crystal; space group; case; functional; result; lab value
Mg31Zn8RuO40; P4/m, tetragonal; interstitial hydrogen atom; r²SCAN, against HSE06's band edges; "defect's donor level, below the conduction-band bottom 1.12 eV; defect's acceptor level, above the valence-band top 2.12 eV; defect's deepest level, from the nearer band edge 1.12 eV; formation energy of interstitial H⁺ at the valence-band top 1.55 eV"; -
Sc3Zr3Ni2; Cm, monoclinic; interstitial hydrogen atom; r²SCAN; "binding energy of one added H atom 1.03 eV; volume that one added H atom takes up 1.5 Å³; change of the cell's net moment with one H atom added -0.01 μB"; -
NiWO4; P2/c; -; r²SCAN+U; "largest atomic moment 1.70 μB; magnetisation 0.00 T; lead of parallel spins over the best other order -8 meV per magnetic atom"; ordered moment 2.25 μB (single crystal, for Ni, single-crystal neutron diffraction)
SnGe3W4O16; R3; -; r²SCAN; net moment 0.00 μB per atom; -
B6TeO12; R-3, rhombohedral; -; HSE; "calculated least direct gap 6.11 eV; calculated band gap with spin-orbit coupling 6.12 eV"; -
Ga4Al2SbAs5; P3m1, trigonal; -; r²SCAN+rVV10; "density 4.87 g/cm³; energy above competing phases 38 meV/atom; cohesive energy 3.56 eV/atom"; -
Tl2Ca4Te5; P-3m1, trigonal; -; r²SCAN; net moment 0.00 μB per atom; -
LuWO5; C2/c, monoclinic; -; HSE; calculated band gap 3.15 eV; -
La3Mg3Ni2Zn; P-62m, hexagonal; -; GGA-PBEsol; "shear modulus 24 GPa; Young's modulus 63 GPa"; -
Ti3AlGeSi4; Cmcm, orthorhombic; -; r²SCAN; "density 4.47 g/cm³; energy above competing phases 8 meV/atom; cohesive energy 5.00 eV/atom; states at Fermi level 0.27 per eV per atom"; -
Ge7Si25; P1, triclinic; -; r²SCAN; energy of formation 0.01 eV per atom; -
thallium indium disulfide; R-3m, rhombohedral; neutral indium monovacancy, under indium-rich conditions; r²SCAN; defect formation energy 4.24 eV; -
Heusler Ru2HfSn; Fm-3m, cubic; -; r²SCAN+rVV10; "density 12.76 g/cm³; energy above competing phases -161 meV/atom; cohesive energy 6.59 eV/atom"; -
Mg2TaB4; R-3m; (0001) surface; r²SCAN; surface energy 0.99 J/m²; -
Ba2Mo2O4(OH)F7; P1; -; HSE; calculated band gap 5.00 eV; -
InGeTe; R-3m; -; r²SCAN+rVV10; volume 31.2 Å³ per atom; -
SrAu2O4; P42/mmc; -; r²SCAN+rVV10, with faces that a learned potential relaxed and DFT didn't; formation energy of a 5 nm particle, from slabs that a learned potential relaxed and DFT didn't -1.032 eV per atom; -
Cu7Sn6; R32, rhombohedral; (11-20)-oriented surface, slab: large; r²SCAN; "adsorption energy of H by r2SCAN -0.08 eV; adsorption energy of CO by r2SCAN -0.96 eV; adsorption energy of H less that of CO by r2SCAN 0.88 eV"; -
Mg3HfPd4Cd2; C2/m, monoclinic; -; GGA-PBEsol; "density 8.70 g/cm³; energy above competing phases 12 meV/atom; states at Fermi level 0.36 per eV per atom"; -
(AsH3)(H2S)7(As4S4)4; P1; -; r²SCAN+rVV10; energy of formation -0.14 eV per atom; -
Y8Al3N6; P-3m1, trigonal; -; r²SCAN; volume 16.7 Å³ per atom; -
KSrSc6Au8Ge8; P3; (0001) surface; r²SCAN; surface energy 0.63 J/m²; -
MgAl6SiAs8; Pmn21, orthorhombic; (100)-oriented surface; r²SCAN; surface energy 0.73 J/m²; -
Ti12GeW2O32; Fmmm; -; G₀W₀@r²SCAN; calculated band gap by G0W0 3.52 eV; -